Simulation summary

NiCoRu (space group P3m1) by PBEsol -> polycrystalline P-wave velocity 6.342 km s⁻¹, transverse wave speed cT in a polycrystalline solid 3.451 km s⁻¹, θD from the mean sound velocity 507.2 K
Bi2MnSe2Te2 (space group R-3m) by PBE+D3(BJ) -> a 4.177 Å, unit-cell parameter c 38.87 Å, calculated density 7.517 g/cc, nearest-neighbor distance averaged over all atoms 2.859 Å, average interlayer spacing 12.96 Å
PtPdSi2 (space group P21/m), neutral Pd vacancy, 32-atom cell by PBEsol -> mean outward NN displacement Δr around the defect -0.094 Å, largest host-atom relaxation distance 0.237 Å
Al2NP (11-20) (space group R3m), 6.9 Å film by RPBE -> E_vac − E_VBM 5.22 eV
Bi, (11-20) surface slab, about 14 Å thick, with Sn for the outermost Bi by PBE -> nearest-neighbor distance averaged over all atoms 3.051 Å, thickness between the outermost atoms 11.09 Å, dNN between a substituted site and the rest of the film 3.046 Å
PtTeSe (space group P3m1) by PBE+D3(BJ) -> calculated density 10.20 g/cc, nearest-neighbor distance averaged over all atoms 2.610 Å, mean separation ⟨d⟩ between selenium and its 3 closest neighbors 2.587 Å, mean separation ⟨d⟩ between tellurium and its 3 closest neighbors 2.655 Å
baddeleyite-type HfO2 (010), 5.2 Å film by PBEsol -> E_vac − E_VBM 3.89 eV
As2Se3 (space group C2/m) by PBE+D3(BJ) -> formation energy per atom -0.13 eV/atom; vs experiment: As2Se3 (P21/c): formation enthalpy = -85.9 kJ/mol (at 298 K, by fluorine combustion calorimetry)
GeBiSbTe4 (space group R3m), 2D form, 2 layers by rev-vdW-DF2 (remark: doubtful) -> WF 5.38 eV
Co2La2O3Se2 (100) (space group I4/mmm), 4.0 Å film by HSEsol (remark: not the ground state) -> computed Eg 0.00 eV; vs experiment: bulk Co2La2O3Se2 (I4/mmm): optical gap = 1.4 eV (powder, absorption onset)
ferroelectric NaNO2 by PET-OMat-S+D3(BJ) (machine-learned potential) -> cell volume per atom 13.2 Å^3/atom; vs experiment: volume = 13.83 Å³/atom (diffraction)
auricupride (Cu3Au) by PBEsol -> a 3.731 Å, calculated density 12.39 g/cc, nearest-neighbor distance averaged over all atoms 2.638 Å, shortest interatomic distance d_min 2.638 Å; vs experiment: a = 3.76 Å (Cu3Au type (L1_2))
L12 PdNi3 by PBE -> magnetic moment 0.62 μB/atom; vs experiment: Ni0.75Pd0.25 (alloy, Fm-3m): saturation moment per atom = 0.59 μB
Sn4PbSe5 (space group I4/mmm) by PBEsol -> incompressibility 56 GPa
PbSnS2 (110) (space group P4/mmm), 5.8 Å film by PBE (remark: doubtful: it includes the strain energy of another functional's geometry) -> surface formation energy 0.06 J/m2
W2TiZrN2 (010) (space group Amm2), 7.0 Å film by r²SCAN (remark: doubtful: the cell's symmetry or starting geometry may have kept it from a lower structure) -> density of states within about 0.2 eV of the Fermi energy 0.928 states/eV per atom
monoclinic AlGaO3 (100) (space group C2/m), 5.8 Å film by LDA (remark: doubtful: it includes the strain energy of another functional's geometry) -> surface formation energy 0.92 J/m2
Ga2SeS (space group P3m1), sheet, 3 layers by r²SCAN (remark: doubtful) -> E_vac − E_CBM 3.92 eV
InAuO2 (10-10) (space group R-3m), 5.7 Å film by PBEsol -> surface formation energy 1.28 J/m2
ferroelectric TaLiO3 (space group R3c) by HSE06@PBE -> computed largest energy gap near the Fermi level 5.811 eV, computed HOMO-LUMO gap 5.811 eV; vs experiment: band gap = 4.53 eV (powder, diffuse reflectance)
rock-salt KCl (space group Fm-3m), Te substituting for Cl, 1 in 16 by PBEsol -> total magnetic moment per cell 1 μ_B
Ga2AlB3N3P3 (space group P-62m) by LDA -> highest Γ-point phonon frequency of the simulation cell 1001 1/cm, energy of mixing ΔE_mix (reference states: AlBNP and GaBNP, both in space group P-6m2) -1.600 meV/atom
rock-salt PbTe (001) (space group Fm-3m), 9.7 Å film by WC -> surface formation energy 0.31 J/m2
MnP-type CrP (space group Pnma), (001) surface, 11.8 Å film by PBEsol (remark: doubtful) -> density of states within about 0.2 eV of the Fermi energy 1.016 states/eV per atom